{"compound": "CdF2", "system": "2D slab, double layer, interlayer rotation 180°, F–F eclipsed across the interface", "method": "PBE+D3(BJ)", "ionization energy [eV]": 8.77}
{"compound": "CoCu", "space_group": "P4/mmm", "system": "1:1 superlattice", "method": "PBE", "volume [Å³/atom]": 11.5}
{"compound": "HfS2", "system": "2D slab, two monolayers in the same orientation, sulfur above hafnium", "method": "HSE06@PBE", "ionization energy [eV]": 6.86}
{"compound": "SrMnO3", "space_group": "P63/mmc", "method": "r²SCAN", "theoretical band gap [eV]": 1.14, "observed": "SrMnO3 (4H hexagonal perovskite, P63/mmc): band gap = 2.5 eV (film, UV-Vis transmission)"}